DFT results

AuGa3O6 [P-1]; PBEsol; calculated band gap: 1.55 eV
LiGe2P3 [Cm]; MS2 (remark: doubtful: it includes the strain energy of another functional's geometry); formation energy: -0.14 eV per atom
BiRhSe [P213], +2% biaxial strain parallel to (111); HSE06; lattice constant a: 6.344 Å; density: 10.18 g/cm³; mean distance to the nearest neighbour: 2.599 Å; shortest distance from Se to its first shell of neighbours: 2.542 Å; longest distance from Se to its first shell of neighbours: 2.750 Å; strain normal to the (111) plane: -1.570 %; vs observed: unstrained BiRhSe (P213): a = 6.283 Å; unstrained BiRhSe (pyrite type, P213): density 10.47 g/cm³ (298 K, ordered, X-ray density)
NaCaSbCl6 [P312]; MACE-MPA-0+D3(BJ) (machine-learned potential); shear modulus (Hill average): 9.87 GPa; Young's modulus (Hill average): 25.57 GPa; elastic constant C11: 37.80 GPa; elastic constant C12: 18.02 GPa; elastic constant C13: 13.69 GPa; elastic constant C33: 26.03 GPa
SnAuIn [I4/mmm]; MACE-MPA-0 (machine-learned potential); volume: 24.2 Å³ per atom
Zn3Cd3Se5Te [P3m1], -0.8% biaxial strain parallel to (0001); r2SCAN (remark: doubtful: two programs disagree under PBEsol); hole mass (harmonic mean over directions): 0.308 m_e
YP5 [P21/m], uniaxial strain ε = +2% along [100]; HSE06; lattice constant a: 5.043 Å; lattice constant b: 9.340 Å; lattice constant c: 5.317 Å; density: 3.305 g/cm³; mean distance to the nearest neighbour: 2.292 Å; shortest distance from P to its first shell of neighbours: 2.154 Å
rock-salt InTe, uniaxial strain ε = -2.4% along [111]; r2SCAN-L; volume: 30.4 Å³ per atom; vs observed: unstrained InTe (Fm-3m): volume 29.22 Å³/atom (diffraction)
PdF2-type CoF2, parallel spins; r2SCAN; magnetic moment: 1.00 μB per atom
Ti2TaC [Cmmm]; RPA@r2SCAN; formation energy: -0.42 eV per atom
Lu2GeBr2 [P-3m1]; r2SCAN+D3(BJ); formation energy: -1.71 eV per atom
vacancy-ordered double perovskite PtRb2Cl6 [Fm-3m], +1% biaxial strain parallel to (001); MS-PBEl (remark: doubtful); hole mass (harmonic mean over directions): 2.821 m_e
InCuSTe [R3m]; PBEsol; lowest optical phonon at the zone centre (negative if imaginary): 36.61 cm⁻¹
Pt2Hf3S7Se3 [P3m1]; r2SCAN+rVV10; calculated band gap: 0.28 eV
Mn2Ge [P63/mmc], non-spin-polarized; HSE12s; calculated band gap: 0.00 eV
HfSn3SSe7 [P3m1]; r2SCAN+D3(BJ)-ATM+SOC; formation energy: -0.73 eV per atom